DFT results

Sc₂Ge₂Te₅ in P3̄m1, neutral Sc vacancy (V_Sc), 36-atom simulation cell, with respect to the elemental phases | vdW-DF-cx (remark: doubtful: it includes the strain energy of another functional's geometry) | formation energy 4.34 eV
tr6-calcium disilicide | GGA-PBEsol | volume 21.3 Å³/atom [lab value: CaSi2 (P-3m1): volume = 22.25 Å³/atom (diffraction)]
ZrCdAu₆S₆ in R3 | GGA-PBEsol | volume 23.3 Å³/atom
Ti₂ZrPb₃O₉ in P4mm, neutral O vacancy (V_O) (site 1 of 6), 30-atom simulation cell, with respect to the elemental phases | vdW-DF-cx (remark: doubtful: it includes the strain energy of another functional's geometry) | formation energy 5.65 eV
BiMgYSb in P4/nmm, neutral Mg vacancy (V_Mg), 32-atom supercell | GGA-PBE | mean outward shift of the defect site's first shell of neighbours -0.095 Å | largest shift of a host atom 0.178 Å
ordered ZnS₀.₅Te₀.₅ in P3m1, (112̄0) surface, film thickness 6.1 Å | GGA-PBEsol | ionization potential 5.65 eV
ordered Ta₀.₅Nb₀.₅C in P4/mmm, (110) surface, film thickness 8.9 Å | WC | work function 3.55 eV
Al4PAs2Sb in Pmm2, neutral Sb vacancy, 32-atom cell | DFT-LDA | net spin moment of the cell 0.926 μB | largest spin moment on one atom 0.265 μB
LiNbO3-type lithium tantalate, (112̄0) surface, film thickness 10.4 Å | DFT-LDA (remark: doubtful: it includes the strain energy of another functional's geometry) | surface energy 1.57 J/m2
RuPt in P-6m2, (11-20) surface, 6.9 Å film | r²SCAN | mean distance to the nearest neighbour 2.584 Å | distance between the film's outermost nuclei 5.375 Å | shortest distance between two atoms 2.512 Å
FeCo in Imma, (001) surface, film thickness 11.9 Å | GGA-PBE | density of states within about 0.2 eV of the Fermi level 0.724 states/eV per atom | spin polarisation near the Fermi level -56.35 % | largest spin moment on one atom 2.836 μB
α-lead(II) fluoride, (010) surface, film thickness 7.7 Å | RPBE | ionization potential 6.43 eV
W in Im-3m | revPBE | volume 16.3 Å³/atom [lab value: volume = 15.85 Å³/atom (298 K, diffraction)]
calcite calcium carbonate, neutral O vacancy (V_O), 30-atom simulation cell, with respect to the elemental phases | revTPSS (remark: doubtful: it includes the strain energy of another functional's geometry) | formation energy 4.52 eV
ordered LiCl₀.₇₅Br₀.₂₅ in R3̄m | PET-OMat-S (machine-learned potential) | volume 18.0 Å³/atom
GeSiC in P3m1, neutral Si vacancy (3-fold site), 24-atom cell | GGA-PBEsol | density of states within about 0.4 eV of the Fermi level 0.149 states/eV per atom